Calculated properties

## Sb2Se3 (antimony selenide) (P-3m1, No. 164)
r²SCANh results
enthalpy of formation: -0.2 eV atom⁻¹
experiment: Sb2Se3 (Pnma): formation enthalpy -128.7 kJ/mol (298.15 K)

## Zr2Nb7Cu (R-3m)
r²SCAN results
V/N: 18 A^3/atom

## LiBeSb (F-43m, No. 216)
HSE06 results
calculated energy band gap: 1.5 eV

## Li3RhO3 (Cm, No. 8)
r²SCAN results
enthalpy of formation: -1.6 eV atom⁻¹

## epsilon-Ag2V4O11 (C2/m)
r²SCAN+U results
V/N: 12 A^3/atom
experiment: volume 12.13 Å³/atom (diffraction)

## LuNi5 (P6/mmm, No. 191)
r²SCAN results
crystallographic density D_x: 10.04 g cm⁻³
E_hull (compound itself excluded from the hull): -15 meV per atom
E_coh per atom: 4.90 eV atom⁻¹
DOS(E_F): 0.72 per eV per atom

## Cs2PdI5Br (Fmm2, No. 42)
r²SCAN results
net magnetic moment μ: 0.0 μ_B/atom

## Mg2SiO4 (magnesium orthosilicate) (I-42d, No. 122)
r²SCAN results
r2SCAN high-frequency relative permittivity: 2.66

## VMnNi2Sb2 (P-4m2), transition: Curie
PBE force theorem, Monte Carlo results
Curie temperature T_C from force-theorem exchange parameters: 512 K

## CmF3 (P63/mmc, No. 194)
r²SCAN results
compression modulus: 136 GPa

## Ag3Sb (Pm-3m, No. 221)
r²SCAN results
V/N: 19 A^3/atom
experiment: Ag3Sb (Pmm2): volume 18.93 Å³/atom (diffraction)

## Ga2SnBr8 (C2/m, No. 12)
optB86b-vdW results
net magnetic moment μ: 0.0 μ_B/atom